Crystal & Space group & Case & Method & Remark & Cell volume per atom [Å³/atom] & observed \\
\hline
AlB2-type titanium diboride & P6/mmm & -4.5% biaxial strain in the (0001) plane & RPBE & - & 8.1 & unstrained TiB2 (P6/mmm): volume = 8.55 Å³/atom (diffraction) \\
rock-salt scandium(III) nitride & - & -2.4% biaxial strain in the (001) plane & DFT (PBEsol) & - & 10.7 & unstrained ScN (Fm-3m): volume = 10.94 Å³/atom (diffraction) \\
ω-titanium & - & at 12 GPa & r2SCAN meta-GGA & - & 15.6 & Ti (P63/mmc) at ambient pressure: volume = 17.66 Å³/atom (diffraction) \\
CuAu-ordered Ga$_{0.5}$Al$_{0.5}$N & P$\bar{4}$m2 & - & PET-OMat-S (machine-learned potential) & - & 11.2 & - \\
TiSiC2 & P3m1 & - & MACE-MPA-0 (machine-learned potential) & - & 11.7 & - \\
B2 RhAl & Pm-3m & - & DFT-LDA & - & 12.9 & - \\
magnesium carbodiimide (MgCN$_2$) & R$\bar{3}$m & - & DFT (PBEsol) & - & 10.9 & - \\
aluminium arsenide (AlAs) & - & +2% biaxial strain in the (111) plane & MS2 & - & 23.7 & unstrained AlAs (F-43m): volume = 22.67 Å³/atom (diffraction) \\
Mg3S2 & R32 & - & DFT (PBEsol) & - & 20.7 & - \\
Ba$_2$ClF$_3$ & Pn$\bar{3}$m & - & DFT (PBEsol) & - & 23.0 & - \\
YNi2B2C & I4/mmm & - & MACE-MPA-0 (machine-learned potential) & - & 10.8 & - \\
B2 AuZn & - & - & CHGNet 0.3.0 (machine-learned potential) & - & 16.3 & volume = 15.48 Å³/atom (diffraction) \\
gallium monophosphide (GaP) & - & at 4 GPa & DFT-LDA & - & 19.3 & GaP (F-43m) at ambient pressure: volume = 20.24 Å³/atom (diffraction) \\
WCu & P4/nmm & - & EAM (force field) & doubtful: it relaxed to a cell whose proportions differ from the given one's by over 8% & 14.5 & - \\
β-Sn & I41/amd & at 4 GPa & PW91 & - & 27.0 & Sn (I41/amd) at ambient pressure: volume = 27.06 Å³/atom (298 K, diffraction) \\
tetragonal barium dioxide & I4/mmm & +1.2% biaxial strain in the (001) plane & DFT (PBE) & - & 17.5 & unstrained BaO2 (I4/mmm): volume = 16.52 Å³/atom (diffraction) \\